DFT results

Compound; Symmetry; System; Functional; Remark; Result; lab value
ZrTi2Pd5; I4/mmm; -; r2SCAN+D3(BJ); -; volume per atom 15.8 Å3/atom; -
CrCoCuSn; P4/nmm; -; GGA-PBEsol; -; net magnetic moment μ 0.91 Bohr magnetons per atom; -
MnFe14Al; Cmmm; uniaxial strain ε = +1.5% along [001]; GGA-PBEsol; -; "DOS within ~0.4 eV of E_F 1.041 states/eV per atom; spin polarisation of the electronic states near the Fermi level 24.65 %; largest local magnetic moment (spin contribution) 2.192 Bohr magnetons; energy difference ΔE with respect to the unstrained lattice 1.984 meV per atom; uniaxial stress σ (positive in tension) 3.986 GPa"; -
IrAl2; Fm-3m; -; MACE-MPA-0 (machine-learned potential); -; volume per atom 17.0 Å3/atom; -
MnPt7; Cmmm; -0.75% biaxial strain in the (001) plane; GGA-PBEsol; -; net magnetic moment μ 0.53 Bohr magnetons per atom; -
CoPt4; I4/mmm; -; MACE-MPA-0 (machine-learned potential); without LO-TO splitting; ω_max(Γ) 213 cm^-1; -
La2O3-type U2N3; -; -; r2SCAN+SOC; -; net magnetic moment μ 0.55 Bohr magnetons per atom; -
Nb2TiVO8; Cmmm; -; HISS; -; net magnetic moment μ 0.25 Bohr magnetons per atom; -
ZrNbSe4; P2/m; -; GFN1-xTB (tight binding); doubtful: it relaxed to a cell whose proportions differ from the given one's by over 8%; volume per atom 20.7 Å3/atom; -
FeTl2; I4_1/amd; -; GGA-PBEsol; -; "ρ_calc 11.32 g cm⁻³; average distance from each atom to its closest neighbor 2.634 Å; a 5.249 Å; c-axis lattice parameter 9.898 Å; mean Tl-site bond distance (CN = 10) 3.277 Å"; -
V4AlSn; I422; -; MS1; -; enthalpy of formation 0.17 eV/atom; -
NiAg2Cu4; R3m; under an applied pressure of 5 GPa; r²SCAN; -; "DOS within ~0.2 eV of E_F 0.391 states/eV per atom; spin polarisation of the electronic states near the Fermi level -24.09 %; largest local magnetic moment (spin contribution) 0.484 Bohr magnetons"; -
MnCo3Pt2Ni2; P-4m2; under an applied pressure of 16 GPa; GGA-PBEsol; -; net magnetic moment μ 1.14 Bohr magnetons per atom; -
LaFeSnN; P4/nmm; spins ferromagnetic; HSE; -; largest local magnetic moment (spin contribution) 2.958 Bohr magnetons; -
TaMoN2; Pmm2; 17% unlike-species pairs, Pmm2 ordering; r²SCAN; -; "a 2.864 Å; unit cell dimension b 2.897 Å; c-axis lattice parameter 15.08 Å; ρ_calc 12.14 g cm⁻³; average distance from each atom to its closest neighbor 2.191 Å"; -
Ca2LiIn3Al4; P-4m2; -; MACE-MPA-0 (machine-learned potential); -; compression modulus 42 GPa; -
C4H6N2Se2Ge; Pmmn; -; r²SCAN; -; "direction-averaged optical dielectric constant 2.902; long-wavelength index of refraction (isotropic average) 1.704"; -
Sc3IrZn2; P4/mmm; -; r²SCAN; -; enthalpy of formation -0.67 eV/atom; -
MgCuZn2O4; I-42m; -; GGA-PBEsol; -; "DOS within ~0.2 eV of E_F 0.636 states/eV per atom; spin polarisation of the electronic states near the Fermi level -95.32 %; largest local magnetic moment (spin contribution) 0.560 Bohr magnetons"; -
Pt6Mn5Ru; C2/m; -; GGA-PBEsol; not the ground state; net magnetic moment μ 1.50 Bohr magnetons per atom; -
SrCu3Ge4O12; Im-3; -; r²SCAN; doubtful; hole effective mass (harmonic mean over directions) 4.352 m0; -
Ti3CrGe4; R-3m; -; SCAN+rVV10; -; "DOS within ~0.2 eV of E_F 0.378 states/eV per atom; spin polarisation of the electronic states near the Fermi level 14.14 %; largest local magnetic moment (spin contribution) 2.813 Bohr magnetons"; -
HgScAlSe2Te2; C2; -; GW (G0W0 from r2SCAN); -; calculated energy gap 1.88 eV; -
FrAgSnCl2F4; C2; +1.6% biaxial strain in the (001) plane; GGA-PBEsol; -; average electron effective mass 0.62 m0; -
Cd2Zn4S5Se; P3m1; -; r²SCAN; -; enthalpy of formation -0.86 eV/atom; -
InGa2Se4; Pm; fixed InGa2S4 cell; rev-vdW-DF2; -; calculated energy gap 0.00 eV; -
Zr6CN4O; C2; +3% isotropic strain within the (001) plane; SG4; -; calculated energy gap 0.00 eV; -
Zr6CuBi2; P-62m; -; r²SCAN; -; lowest ω_opt(Γ) (< 0 if imaginary) 79.38 cm^-1; -
MgLa2C2; I4/mmm; -; MACE-MPA-0 (machine-learned potential); -; volume per atom 21.0 Å3/atom; -
YPt2Zn3; P6/mmm; -; PET-OMat-S (machine-learned potential); without LO-TO splitting; ω_max(Γ) 249 cm^-1; -
AlB2N2Sb; Imm2; -; GGA-PBEsol; -; DOS within ~0.2 eV of E_F 0.184 states/eV per atom; -
Li2RuO3; Immm; -; HSE; -; calculated energy gap 0.00 eV; Li2RuO3 (monoclinic dimerized honeycomb (valence bond crystal), P21/m): band gap = 0.11 eV (single crystal, 300 K, infrared reflectance with Tauc-Lorentz fit)